DFT results

According to DFT-r2SCAN, hexagonal As2LiPdSr2 in P-6m2, #187 (+1% strain applied along the [010] axis) has an atomic volume of 23.7 Å3/atom.
According to MS2, tetragonal Al4CdIn2La in P4/mmm, #123 has an atomic volume of 23.0 Å3/atom.
At the HSE06+D3 level, orthorhombic CH4N2O in Pnma, #62 (P = 2 GPa) shows an atomic volume of 7.4 Å3/atom.
At the DFT-r2SCAN level, hexagonal O2RbY in P6_3/mmc, #194 (P = 10 GPa) shows an atomic volume of 15.6 Å3/atom.
According to DFT-PBEsol, Nb3Au2 in I4/mmm (+0.5% biaxial strain in the (001) plane) has an atomic volume of 17.3 Å3/atom. Experimentally, unstrained Nb3Au2 (I4/mmm) has a volume of 17.34 Å³/atom (diffraction).
According to DFT-PBEsol, cubic CuMo3 in Pm-3n, #223 has an atomic volume of 14.4 Å3/atom.
According to MACE-MPA-0 (machine-learned potential), monoclinic MoO8WZr in Cm, #8 (remark: doubtful: it relaxed to a cell whose proportions differ from the given one's by over 8%) has an atomic volume of 18.6 Å3/atom.
At the MACE-MPA-0 (machine-learned potential) level, α-B in R-3m (-0.8% uniaxial strain along [11-20]) shows an atomic volume of 7.1 Å3/atom. As measured, unstrained B (R-3m) has a volume of 7.32 Å³/atom (diffraction).
At the DFT-PBEsol level, tetragonal AlGe3Ni4Y2 in P-4m2, #115 (-1.5% strain applied along the [100] axis) shows an atomic volume of 15.4 Å3/atom.
According to BEEF-vdW, Hf4AgIn3 in I4/mmm has an atomic volume of 21.4 Å3/atom.
According to DFT-PBEsol, orthorhombic Ag3NiPt3Sn in Amm2, #38 has an atomic volume of 15.6 Å3/atom.
At the PET-OMat-S (machine-learned potential) level, MgV2O4 in Cmcm shows an atomic volume of 10.2 Å3/atom. Experimentally, MgV2O4 (Fd-3m) has a volume of 10.66 Å³/atom (diffraction).
At the SevenNet-l3i5 (machine-learned potential) level, monoclinic Co5Ge4Ni in Pm, #6 shows an atomic volume of 13.0 Å3/atom.
At the MACE-MPA-0 (machine-learned potential) level, TiW in Cmmm shows an atomic volume of 16.1 Å3/atom.
At the DFT-PBEsol level, Mg3HgZnS5 in R3m (+1.5% biaxial strain in the (11-20) plane) shows an atomic volume of 22.8 Å3/atom.
According to PET-OMat-S (machine-learned potential), LaInS2 in R-3m has an atomic volume of 29.3 Å3/atom.
At the GFN1-xTB (tight binding) level, trigonal Al5As3InP3 in P3m1, #156 (P = 3 GPa) shows an atomic volume of 21.4 Å3/atom.
At the DFT-r2SCAN level, orthorhombic Al6Co5Pd in Cmmm, #65 shows an atomic volume of 11.9 Å3/atom.
At the MACE-MPA-0 (machine-learned potential) level, hexagonal Cu7Rh in P-6m2, #187 (P = 10 GPa) shows an atomic volume of 12.7 Å3/atom.
At the N12 level, CuAlO2 in I-42d shows an atomic volume of 10.7 Å3/atom. In the lab, CuAlO2 (R-3m) shows a volume of 10.04 Å³/atom (diffraction).
According to DFT-r2SCAN, monoclinic CaCu2SSiTe3 in Pc, #7 has an atomic volume of 26.7 Å3/atom.
According to PET-OMat-S (machine-learned potential), rhombohedral ordered Hf0.2Ti0.8C in R-3m, #166 has an atomic volume of 10.7 Å3/atom.
At the DFT-PBEsol level, rhombohedral N5TiV2Zr2 in R3m, #160 (-0.75% strain applied along the [0001] axis) shows an atomic volume of 9.9 Å3/atom.
At the PET-MAD-S 1.6 (machine-learned potential) level, BaInSiF in P4/nmm shows an atomic volume of 24.0 Å3/atom.
According to DFT-PBEsol, tetragonal CsO4Rb2Rh in I-4m2, #119 (-2% strain applied along the [001] axis) has an atomic volume of 19.8 Å3/atom.
At the PET-OMat-S (machine-learned potential) level, trigonal CGeHfNb in P-3m1, #164 shows an atomic volume of 15.2 Å3/atom.
At the DFT-r2SCAN level, TiS in P-6m2 (+1.6% biaxial strain in the (11-20) plane) shows an atomic volume of 15.2 Å3/atom. When unstrained TiS (R-3m) is measured, the volume is 14.86 Å³/atom (diffraction).
At the PET-OMat-S (machine-learned potential) level, tetragonal Nb2Sb4Si4TaV in I4mm, #107 shows an atomic volume of 18.1 Å3/atom.
At the DFT-r2SCAN level, Na3In3Ga2N6 in P-6 shows an atomic volume of 14.5 Å3/atom.
According to DFT-PBEsol, Ta5Ru in C2/m (-1% biaxial strain in the (001) plane) has an atomic volume of 16.6 Å3/atom.
At the DFT-HSE06 level, tetragonal Ag2Ca3Ga in P4/mmm, #123 ((100) in-plane biaxial strain of -1%) shows an atomic volume of 25.6 Å3/atom.
At the DFT-HSE06 level, Ag2BiGaS4 in I-42m shows an atomic volume of 24.8 Å3/atom.